DFT results

Calculations on mercury telluride (P3_221) (-1.5% uniaxial strain along [1-100]) with DFT-PBEsol yield a cell volume per atom of 29.7 Å³/atom. Measurements on unstrained HgTe (F-43m) find a volume of 33.70 Å³/atom (diffraction).